Calculated properties

Formula, Symmetry, Case, Method, Remark, Result, measured
monoclinic HgCd₃GeTe₆, P2₁, -, r²SCAN, -, highest principal lattice thermal conductivity (LTC) at 300 K from an r2SCAN phonon BTE calculation 1.08 W m⁻¹ K⁻¹, -
monoclinic AlMoO₄, C2/m, temperature: 300, r²SCAN, -, "highest principal lattice thermal conductivity (LTC) at 300 K from an r2SCAN phonon BTE calculation 36.63 W m⁻¹ K⁻¹; direction-averaged phonon thermal conductivity of the isotopically pure crystal at 300 K from the Boltzmann transport equation with r2SCAN 28.11 W m⁻¹ K⁻¹; four-phonon scattering fraction for heat-carrying modes at 300 K from the Boltzmann transport equation with r2SCAN 2.8 %; κ-weighted median phonon MFP (r2SCAN, BTE, 300 K) 42.5 nm; κ_ph,a (300 K, r2SCAN BTE) 21.78 W m⁻¹ K⁻¹; BTE-calculated b-direction phonon thermal conductivity κ_ph at 300 K in r2SCAN 36.63 W m⁻¹ K⁻¹", -
tetragonal CuAuGa₂Te₄, I4̄, temperature: 300, r²SCAN, -, "highest principal lattice thermal conductivity (LTC) at 300 K from an r2SCAN phonon BTE calculation 1.63 W m⁻¹ K⁻¹; direction-averaged phonon thermal conductivity of the isotopically pure crystal at 300 K from the Boltzmann transport equation with r2SCAN 1.56 W m⁻¹ K⁻¹; four-phonon scattering fraction for heat-carrying modes at 300 K from the Boltzmann transport equation with r2SCAN 25.5 %; κ-weighted median phonon MFP (r2SCAN, BTE, 300 K) 41.6 nm; κ_ph,a (300 K, r2SCAN BTE) 1.63 W m⁻¹ K⁻¹; BTE-calculated b-direction phonon thermal conductivity κ_ph at 300 K in r2SCAN 1.63 W m⁻¹ K⁻¹", -
monoclinic Cs₄TlPb₂BiO₆, P2₁, -, r²SCAN, -, highest principal lattice thermal conductivity (LTC) at 300 K from an r2SCAN phonon BTE calculation 0.77 W m⁻¹ K⁻¹, -
Pt2SnS6, P-3m1, temperature: 300, r2SCAN+rVV10, -, "highest principal lattice thermal conductivity (LTC) at 300 K from an r2SCAN phonon BTE calculation 67.94 W m⁻¹ K⁻¹; direction-averaged phonon thermal conductivity of the isotopically pure crystal at 300 K from the Boltzmann transport equation with r2SCAN 46.72 W m⁻¹ K⁻¹; four-phonon scattering fraction for heat-carrying modes at 300 K from the Boltzmann transport equation with r2SCAN 4.6 %; κ-weighted median phonon MFP (r2SCAN, BTE, 300 K) 150.5 nm; κ_ph,a (300 K, r2SCAN BTE) 67.94 W m⁻¹ K⁻¹; BTE-calculated b-direction phonon thermal conductivity κ_ph at 300 K in r2SCAN 67.94 W m⁻¹ K⁻¹", -
monoclinic ordered Cd₀.₅Zn₀.₅Sb₂, P2₁/c, -, r2SCAN+rVV10, -, highest principal lattice thermal conductivity (LTC) at 300 K from an r2SCAN phonon BTE calculation 5.07 W m⁻¹ K⁻¹, -
tetragonal CuHg₂GaSe₄, I4̄2m, temperature: 300, r²SCAN, without scattering by electrons, "highest principal lattice thermal conductivity (LTC) at 300 K from an r2SCAN phonon BTE calculation 1.28 W m⁻¹ K⁻¹; direction-averaged phonon thermal conductivity of the isotopically pure crystal at 300 K from the Boltzmann transport equation with r2SCAN 1.10 W m⁻¹ K⁻¹; κ_ph,a (300 K, r2SCAN BTE) 1.28 W m⁻¹ K⁻¹; BTE-calculated b-direction phonon thermal conductivity κ_ph at 300 K in r2SCAN 1.28 W m⁻¹ K⁻¹; κ_L along c at 300 K (r2SCAN-BTE) 0.72 W m⁻¹ K⁻¹", -
SrZnO2, Pnma, temperature: 300, r²SCAN, -, "highest principal lattice thermal conductivity (LTC) at 300 K from an r2SCAN phonon BTE calculation 6.38 W m⁻¹ K⁻¹; direction-averaged phonon thermal conductivity of the isotopically pure crystal at 300 K from the Boltzmann transport equation with r2SCAN 5.23 W m⁻¹ K⁻¹; four-phonon scattering fraction for heat-carrying modes at 300 K from the Boltzmann transport equation with r2SCAN 5.9 %; κ-weighted median phonon MFP (r2SCAN, BTE, 300 K) 24.9 nm; κ_ph,a (300 K, r2SCAN BTE) 5.22 W m⁻¹ K⁻¹; BTE-calculated b-direction phonon thermal conductivity κ_ph at 300 K in r2SCAN 6.38 W m⁻¹ K⁻¹", -
orthorhombic Al₃SbTe₃, Amm2, temperature: 300, r2SCAN+rVV10, -, "highest principal lattice thermal conductivity (LTC) at 300 K from an r2SCAN phonon BTE calculation 6.45 W m⁻¹ K⁻¹; direction-averaged phonon thermal conductivity of the isotopically pure crystal at 300 K from the Boltzmann transport equation with r2SCAN 3.89 W m⁻¹ K⁻¹; four-phonon scattering fraction for heat-carrying modes at 300 K from the Boltzmann transport equation with r2SCAN 17.0 %; κ-weighted median phonon MFP (r2SCAN, BTE, 300 K) 24.5 nm; κ_ph,a (300 K, r2SCAN BTE) 6.45 W m⁻¹ K⁻¹; BTE-calculated b-direction phonon thermal conductivity κ_ph at 300 K in r2SCAN 2.96 W m⁻¹ K⁻¹", -
tetragonal AlBN₂, P4̄m2, "temperature: 300, grain: 20", r²SCAN, -, "highest principal lattice thermal conductivity (LTC) at 300 K from an r2SCAN phonon BTE calculation 100.58 W m⁻¹ K⁻¹; direction-averaged phonon thermal conductivity of the isotopically pure crystal at 300 K from the Boltzmann transport equation with r2SCAN 94.21 W m⁻¹ K⁻¹; four-phonon scattering fraction for heat-carrying modes at 300 K from the Boltzmann transport equation with r2SCAN 2.6 %; κ-weighted median phonon MFP (r2SCAN, BTE, 300 K) 68.1 nm; κ_ph,a (300 K, r2SCAN BTE) 100.58 W m⁻¹ K⁻¹; BTE-calculated b-direction phonon thermal conductivity κ_ph at 300 K in r2SCAN 100.58 W m⁻¹ K⁻¹", -
orthorhombic LiInSb₄, Pnma, temperature: 300, r²SCAN, -, "highest principal lattice thermal conductivity (LTC) at 300 K from an r2SCAN phonon BTE calculation 1.96 W m⁻¹ K⁻¹; direction-averaged phonon thermal conductivity of the isotopically pure crystal at 300 K from the Boltzmann transport equation with r2SCAN 0.96 W m⁻¹ K⁻¹; four-phonon scattering fraction for heat-carrying modes at 300 K from the Boltzmann transport equation with r2SCAN 20.3 %; κ-weighted median phonon MFP (r2SCAN, BTE, 300 K) 12.5 nm; κ_ph,a (300 K, r2SCAN BTE) 0.53 W m⁻¹ K⁻¹; BTE-calculated b-direction phonon thermal conductivity κ_ph at 300 K in r2SCAN 1.96 W m⁻¹ K⁻¹", -
CuAu-ordered CuAlS₂, -, temperature: 300, r²SCAN, -, "highest principal lattice thermal conductivity (LTC) at 300 K from an r2SCAN phonon BTE calculation 12.12 W m⁻¹ K⁻¹; direction-averaged phonon thermal conductivity of the isotopically pure crystal at 300 K from the Boltzmann transport equation with r2SCAN 10.97 W m⁻¹ K⁻¹; four-phonon scattering fraction for heat-carrying modes at 300 K from the Boltzmann transport equation with r2SCAN 15.7 %; κ-weighted median phonon MFP (r2SCAN, BTE, 300 K) 194.3 nm; κ_ph,a (300 K, r2SCAN BTE) 12.12 W m⁻¹ K⁻¹; BTE-calculated b-direction phonon thermal conductivity κ_ph at 300 K in r2SCAN 12.12 W m⁻¹ K⁻¹", -
tetragonal Be₃SiAs₂Te₂, P4̄m2, "temperature: 300, grain: 100", r2SCAN+rVV10, -, "highest principal lattice thermal conductivity (LTC) at 300 K from an r2SCAN phonon BTE calculation 79.17 W m⁻¹ K⁻¹; direction-averaged phonon thermal conductivity of the isotopically pure crystal at 300 K from the Boltzmann transport equation with r2SCAN 89.99 W m⁻¹ K⁻¹; four-phonon scattering fraction for heat-carrying modes at 300 K from the Boltzmann transport equation with r2SCAN 11.5 %; κ-weighted median phonon MFP (r2SCAN, BTE, 300 K) 197.2 nm; κ_ph,a (300 K, r2SCAN BTE) 79.17 W m⁻¹ K⁻¹; BTE-calculated b-direction phonon thermal conductivity κ_ph at 300 K in r2SCAN 79.17 W m⁻¹ K⁻¹", -
CaMg3O4, Pm-3m, temperature: 300, r²SCAN, -, "highest principal lattice thermal conductivity (LTC) at 300 K from an r2SCAN phonon BTE calculation 13.06 W m⁻¹ K⁻¹; direction-averaged phonon thermal conductivity of the isotopically pure crystal at 300 K from the Boltzmann transport equation with r2SCAN 13.19 W m⁻¹ K⁻¹; four-phonon scattering fraction for heat-carrying modes at 300 K from the Boltzmann transport equation with r2SCAN 15.0 %; κ-weighted median phonon MFP (r2SCAN, BTE, 300 K) 52.8 nm; κ_ph,a (300 K, r2SCAN BTE) 13.06 W m⁻¹ K⁻¹; BTE-calculated b-direction phonon thermal conductivity κ_ph at 300 K in r2SCAN 13.06 W m⁻¹ K⁻¹", -
BeSiN2, P-4m2, temperature: 300, r²SCAN, -, "highest principal lattice thermal conductivity (LTC) at 300 K from an r2SCAN phonon BTE calculation 320.66 W m⁻¹ K⁻¹; direction-averaged phonon thermal conductivity of the isotopically pure crystal at 300 K from the Boltzmann transport equation with r2SCAN 293.05 W m⁻¹ K⁻¹; four-phonon scattering fraction for heat-carrying modes at 300 K from the Boltzmann transport equation with r2SCAN 2.1 %; κ-weighted median phonon MFP (r2SCAN, BTE, 300 K) 157.5 nm; κ_ph,a (300 K, r2SCAN BTE) 320.66 W m⁻¹ K⁻¹; BTE-calculated b-direction phonon thermal conductivity κ_ph at 300 K in r2SCAN 320.66 W m⁻¹ K⁻¹", -
orthorhombic CsInSb₄, Pnma, temperature: 300, r2SCAN+rVV10, -, "highest principal lattice thermal conductivity (LTC) at 300 K from an r2SCAN phonon BTE calculation 2.84 W m⁻¹ K⁻¹; direction-averaged phonon thermal conductivity of the isotopically pure crystal at 300 K from the Boltzmann transport equation with r2SCAN 1.40 W m⁻¹ K⁻¹; four-phonon scattering fraction for heat-carrying modes at 300 K from the Boltzmann transport equation with r2SCAN 14.0 %; κ-weighted median phonon MFP (r2SCAN, BTE, 300 K) 15.8 nm; κ_ph,a (300 K, r2SCAN BTE) 0.73 W m⁻¹ K⁻¹; BTE-calculated b-direction phonon thermal conductivity κ_ph at 300 K in r2SCAN 2.84 W m⁻¹ K⁻¹", -
tetragonal CuZn₂AlTe₄, I4̄, temperature: 300, r²SCAN, -, "highest principal lattice thermal conductivity (LTC) at 300 K from an r2SCAN phonon BTE calculation 11.87 W m⁻¹ K⁻¹; direction-averaged phonon thermal conductivity of the isotopically pure crystal at 300 K from the Boltzmann transport equation with r2SCAN 11.87 W m⁻¹ K⁻¹; four-phonon scattering fraction for heat-carrying modes at 300 K from the Boltzmann transport equation with r2SCAN 15.1 %; κ-weighted median phonon MFP (r2SCAN, BTE, 300 K) 224.0 nm; κ_ph,a (300 K, r2SCAN BTE) 11.87 W m⁻¹ K⁻¹; BTE-calculated b-direction phonon thermal conductivity κ_ph at 300 K in r2SCAN 11.87 W m⁻¹ K⁻¹", -
tetragonal LiIn₂PTe₂, I4̄m2, temperature: 300, r2SCAN+rVV10, -, "highest principal lattice thermal conductivity (LTC) at 300 K from an r2SCAN phonon BTE calculation 9.86 W m⁻¹ K⁻¹; direction-averaged phonon thermal conductivity of the isotopically pure crystal at 300 K from the Boltzmann transport equation with r2SCAN 7.83 W m⁻¹ K⁻¹; four-phonon scattering fraction for heat-carrying modes at 300 K from the Boltzmann transport equation with r2SCAN 25.6 %; κ-weighted median phonon MFP (r2SCAN, BTE, 300 K) 85.2 nm; κ_ph,a (300 K, r2SCAN BTE) 9.86 W m⁻¹ K⁻¹; BTE-calculated b-direction phonon thermal conductivity κ_ph at 300 K in r2SCAN 9.86 W m⁻¹ K⁻¹", -
tetragonal ordered Hg₀.₅Zn₀.₅I₂, I4₁cd, temperature: 300, r²SCAN, -, "highest principal lattice thermal conductivity (LTC) at 300 K from an r2SCAN phonon BTE calculation 0.18 W m⁻¹ K⁻¹; direction-averaged phonon thermal conductivity of the isotopically pure crystal at 300 K from the Boltzmann transport equation with r2SCAN 0.15 W m⁻¹ K⁻¹; four-phonon scattering fraction for heat-carrying modes at 300 K from the Boltzmann transport equation with r2SCAN 18.0 %; κ-weighted median phonon MFP (r2SCAN, BTE, 300 K) 12.3 nm; κ_ph,a (300 K, r2SCAN BTE) 0.13 W m⁻¹ K⁻¹; BTE-calculated b-direction phonon thermal conductivity κ_ph at 300 K in r2SCAN 0.13 W m⁻¹ K⁻¹", -
AlCrP2O2N4, P-1, "temperature: 300, grain: 20", r²SCAN, without scattering by spins, "highest principal lattice thermal conductivity (LTC) at 300 K from an r2SCAN phonon BTE calculation 70.64 W m⁻¹ K⁻¹; direction-averaged phonon thermal conductivity of the isotopically pure crystal at 300 K from the Boltzmann transport equation with r2SCAN 58.07 W m⁻¹ K⁻¹; κ_ph,a (300 K, r2SCAN BTE) 47.71 W m⁻¹ K⁻¹; BTE-calculated b-direction phonon thermal conductivity κ_ph at 300 K in r2SCAN 70.42 W m⁻¹ K⁻¹; κ_L along c at 300 K (r2SCAN-BTE) 57.91 W m⁻¹ K⁻¹", -
beta-Si₃N₄, -, temperature: 300, r²SCAN, -, "highest principal lattice thermal conductivity (LTC) at 300 K from an r2SCAN phonon BTE calculation 318.51 W m⁻¹ K⁻¹; direction-averaged phonon thermal conductivity of the isotopically pure crystal at 300 K from the Boltzmann transport equation with r2SCAN 204.62 W m⁻¹ K⁻¹; four-phonon scattering fraction for heat-carrying modes at 300 K from the Boltzmann transport equation with r2SCAN 1.8 %; κ-weighted median phonon MFP (r2SCAN, BTE, 300 K) 234.7 nm; κ_ph,a (300 K, r2SCAN BTE) 132.48 W m⁻¹ K⁻¹; BTE-calculated b-direction phonon thermal conductivity κ_ph at 300 K in r2SCAN 132.48 W m⁻¹ K⁻¹", "thermal conductivity = 69 W/(m K) (in the basal plane, 300 K)"
tetragonal CuZn₂GaS₄, I4̄, temperature: 300, r²SCAN, -, "highest principal lattice thermal conductivity (LTC) at 300 K from an r2SCAN phonon BTE calculation 15.83 W m⁻¹ K⁻¹; direction-averaged phonon thermal conductivity of the isotopically pure crystal at 300 K from the Boltzmann transport equation with r2SCAN 15.89 W m⁻¹ K⁻¹; four-phonon scattering fraction for heat-carrying modes at 300 K from the Boltzmann transport equation with r2SCAN 14.5 %; κ-weighted median phonon MFP (r2SCAN, BTE, 300 K) 264.8 nm; κ_ph,a (300 K, r2SCAN BTE) 15.53 W m⁻¹ K⁻¹; BTE-calculated b-direction phonon thermal conductivity κ_ph at 300 K in r2SCAN 15.53 W m⁻¹ K⁻¹", -
hexagonal AlTa₃S₆, P6₃22, temperature: 300, r²SCAN, without scattering by electrons, "highest principal lattice thermal conductivity (LTC) at 300 K from an r2SCAN phonon BTE calculation 23.56 W m⁻¹ K⁻¹; direction-averaged phonon thermal conductivity of the isotopically pure crystal at 300 K from the Boltzmann transport equation with r2SCAN 18.26 W m⁻¹ K⁻¹; κ_ph,a (300 K, r2SCAN BTE) 23.56 W m⁻¹ K⁻¹; BTE-calculated b-direction phonon thermal conductivity κ_ph at 300 K in r2SCAN 23.56 W m⁻¹ K⁻¹; κ_L along c at 300 K (r2SCAN-BTE) 7.34 W m⁻¹ K⁻¹", -
orthorhombic GaO, Pbca, temperature: 300, r²SCAN, -, "highest principal lattice thermal conductivity (LTC) at 300 K from an r2SCAN phonon BTE calculation 25.41 W m⁻¹ K⁻¹; direction-averaged phonon thermal conductivity of the isotopically pure crystal at 300 K from the Boltzmann transport equation with r2SCAN 23.72 W m⁻¹ K⁻¹; four-phonon scattering fraction for heat-carrying modes at 300 K from the Boltzmann transport equation with r2SCAN 5.8 %; κ-weighted median phonon MFP (r2SCAN, BTE, 300 K) 147.3 nm; κ_ph,a (300 K, r2SCAN BTE) 24.30 W m⁻¹ K⁻¹; BTE-calculated b-direction phonon thermal conductivity κ_ph at 300 K in r2SCAN 20.13 W m⁻¹ K⁻¹", -